First-principles data

SnMg3O [Pm-3m] by rMS-RPBEl => volume per atom 17.0 Å³ per atom
TiClI3 [P63mc], at 3 GPa by MACE-MPA-0+D3(BJ) (machine-learned potential) => volume per atom 33.8 Å³ per atom
SnPb2STe2 [P3m1] by HSE06 => volume per atom 31.1 Å³ per atom
Fe2YSi2 [Fmmm] by PBEsol => volume per atom 14.5 Å³ per atom
HfIr7 [Fm-3m] by r2SCAN+SOC => volume per atom 14.7 Å³ per atom
V4SiC2S [P-6m2] by PBEsol => volume per atom 11.0 Å³ per atom
Co2YP2 [I4/mmm] by HSE06 => volume per atom 13.6 Å³ per atom
NiCuAl2 [R3m] by EAM (force field) (remark: doubtful: it relaxed to a cell whose proportions differ from the given one's by over 8%) => volume per atom 14.1 Å³ per atom
Hf3C2P [P-3m1] by r2SCAN+D3(BJ)-ATM => volume per atom 14.1 Å³ per atom
MgCd5S4Te2 [P3m1] by HSE06 => volume per atom 28.1 Å³ per atom
ZrCaN2 [R-3m] by PET-MAD-S 1.6 (machine-learned potential) => volume per atom 13.2 Å³ per atom
Al2Mo3Ti2Ta [C2] by PBEsol => volume per atom 15.6 Å³ per atom
Bi2CuLa [P4/nmm] by r2SCAN => volume per atom 26.9 Å³ per atom
ordered PbSe0.5Te0.5 [P4/nmm], +2.4% biaxial strain in the (001) plane by HSE06 => volume per atom 33.5 Å³ per atom
Ta3TiC2P2 [P3m1] by r2SCAN+SOC => volume per atom 13.2 Å³ per atom
CuNb2 [P4/nmm] by HSE06 => volume per atom 16.1 Å³ per atom
PdK2Cl4 [P4/mmm] by PET-MAD-S 1.6+D3(BJ) (machine-learned potential) => volume per atom 28.0 Å³ per atom [experiment: volume 28.77 Å³/atom (diffraction)]
Ni2Au2AsP [P4mm] by PBEsol => volume per atom 14.6 Å³ per atom
AuMoTi2 [Fm-3m] by MS2 => volume per atom 15.9 Å³ per atom
AlGa2P2As [I-4m2], -0.75% biaxial strain in the (001) plane by r2SCAN => volume per atom 20.9 Å³ per atom
Ni4PdCo [Cmmm], +1.5% biaxial strain in the (001) plane by r2SCAN => volume per atom 11.5 Å³ per atom
IrMnTaTi [F-43m] by AM05 => volume per atom 14.3 Å³ per atom
LaPb2S3 [P-3m1] by r2SCAN => volume per atom 27.6 Å³ per atom
Cu3AgPd2 [P4/mmm] by BEEF-vdW => volume per atom 14.5 Å³ per atom
Ni6VTiSc4 [C2/m], at 15 GPa by HISS => volume per atom 13.4 Å³ per atom
CuTi4 [I4/m] by HSE06 => volume per atom 16.1 Å³ per atom
Al4NbLa [F-43m] by r2SCAN-L => volume per atom 18.9 Å³ per atom
Zn3Mg2S4Te [R3m] by r2SCAN+D4 => volume per atom 22.3 Å³ per atom
NiNbHf [P4/nmm] by SevenNet-0 (machine-learned potential) => volume per atom 16.8 Å³ per atom
SnHfO4 [Cmmm] by TM => volume per atom 12.4 Å³ per atom
AgIr2Y2 [Immm] by LDA => volume per atom 19.7 Å³ per atom
RuRhAu2 [I-4m2] by r2SCAN => volume per atom 15.4 Å³ per atom